DFT results

| crystal | symmetry | functional | average volume per atom [A^3/atom] | experiment |
|---|---|---|---|---|
| NaI | Fm-3m | DFT-r2SCAN | 33.8 | volume = 33.90 Å³/atom (diffraction) |
| YS | Immm | DFT-PBE | 21.1 | YS (Fm-3m): volume = 20.65 Å³/atom (diffraction) |
| monoclinic Ba2BiTaO6 | - | DFT-PBE | 16.1 | - |
| body-centered cubic gold | - | optB88-vdW | 18.3 | Au (Fm-3m): volume = 16.96 Å³/atom (diffraction) |
| cubic CaHF (calcium hydride fluoride) | F-43m | SevenNet-l3i5 (machine-learned potential) | 13.6 | - |
| monoclinic TiSn2Si3O12 | P2 | rigid-ion Morse (force field) | 16.3 | - |
| orthorhombic NiFe | Cccm | EAM (force field) | 10.6 | NiFe (P4/mmm): volume = 11.49 Å³/atom (diffraction) |
| monoclinic ordered In0.5Al0.5P | Cm | PET-OMat-S+D3(BJ) (machine-learned potential) | 22.8 | - |
| C14 ZrMn2 | P63/mmc | DFT-PBEsol | 13.8 | - |
| zinc-blende gallium bismuthide | - | PET-OMat-S (machine-learned potential) | 33.9 | - |
| monoclinic Ga5AlP6 | Pm | PET-OMat-S (machine-learned potential) | 20.9 | - |
| ZnTe | F-43m | rSCAN | 28.6 | volume = 28.22 Å³/atom (diffraction) |